crystal & symmetry & case & theory & result \\
\hline
rhombohedral lead platinum fluoride PbPtF6 & #148 & interstitial H & the study of a defect (r2SCAN+rVV10, against HSE06's band edges) & defect's formation energy in mid-gap, under the growth that favours it 1.03 eV; formation energy of interstitial H⁺ at the valence-band top -1.58 eV \\
monoclinic Al13Gd9Ca3Si7O44N4 & #5 & - & PBEsol ΔSCF, scaled to measurement & energy of Ce³⁺'s lowest 4f-5d absorption 2.33 eV; energy of Ce³⁺'s 5d-4f emission 1.93 eV \\
orthorhombic Hf2LiO4F & #63 & - & HSE06 & calculated band gap 6.8 eV \\
alpha-quartz GeO2 & P3121 & - & r2SCAN+rVV10 & magnetic moment 0.0 μB per atom \\